According to r2SCAN+rVV10, a 2D sheet of CdI2-type HfS2 (thickness of 5 layers) has a computed lowest direct band-gap energy E_dir of 2.182 eV.
At the HSE06@PBE level, a 2D sheet of skippenite (Bi2Se2Te) (R-3m) (thickness 1 layer) shows a computed lowest direct band-gap energy E_dir of 1.833 eV. In experiments on bulk Bi2Se2Te (alloy, R-3m), the band gap is 0.25 eV (ARPES at 10-80 K).
According to DFT (PBE), a sheet of MgPbO2 (P4mm) (4 layers) has a computed lowest direct band-gap energy E_dir of 1.728 eV.
At the LDA (VWN) level, a 2D sheet of rhombohedral MoS2 (thickness of 2 layers) shows a computed lowest direct band-gap energy E_dir of 1.638 eV.
At the HSE06@PBE level, a (11-20)-oriented surface of ordered Ga0.5Al0.5N (P3m1) (7.9 Å thick) shows a computed lowest direct band-gap energy E_dir of 3.413 eV.
According to HSE06@PBE, a (11-20)-oriented surface of SnSi2 (P3m1) (film thickness: 4.1 Å, termination: H) has a computed lowest direct band-gap energy E_dir of 2.679 eV.
According to DFT-LDA, a 2D sheet of ordered InSe0.5S0.5 (P63mc) (thickness 1 layer) has a computed lowest direct band-gap energy E_dir of 1.667 eV.
According to HSE06@PBE, a 2D sheet of beta-InSe (thickness of 3 layers) has a computed lowest direct band-gap energy E_dir of 1.431 eV. In experiments on bulk InSe (P63/mmc), the band gap is 1.34 eV (12 K, photoluminescence).
According to SCAN, the (11-20) surface of In2NP (P3m1) (9.7 Å film) has a computed lowest direct band-gap energy E_dir of 0.491 eV.
According to DFT-LDA, a (100)-oriented surface of Mg5ZnO6 (C2/m) (6.4 Å thick) has a computed lowest direct band-gap energy E_dir of 2.969 eV.
According to LAK, a (11-20)-oriented surface of Al2NP (P3m1) (6.9 Å thick) has a computed lowest direct band-gap energy E_dir of 2.205 eV.
According to PBE+D3(BJ), a 2D sheet of ordered Sn0.5Ge0.5SSe (Pm) (thickness 1 layer) has a computed lowest direct band-gap energy E_dir of 0.448 eV.